First-principles data

KOH·4H2O (Amm2); r2SCAN+rVV10; volume per atom 7.8 Å^3/atom [experiment: KH9O5 (P21/c): volume = 9.34 Å³/atom (diffraction)]
Sc2PtSi2 (C2/m); DFT-r2SCAN; volume per atom 17.3 Å^3/atom
(SeS7)2(I2) (P-1); r2SCAN+D4; volume per atom 30.1 Å^3/atom
ScCoNi4 (F-43m); DFT-r2SCAN; volume per atom 12.3 Å^3/atom
LiLuSi (P-62m); DFT-r2SCAN; volume per atom 18.7 Å^3/atom
tetragonal lanthanum oxyfluoride; DFT-PBE; volume per atom 16.4 Å^3/atom [experiment: volume = 16.32 Å³/atom (diffraction)]
Li2PdSn (F-43m); DFT-r2SCAN; volume per atom 15.9 Å^3/atom
TaPtSi (P4/nmm); DFT-PBE; volume per atom 15.7 Å^3/atom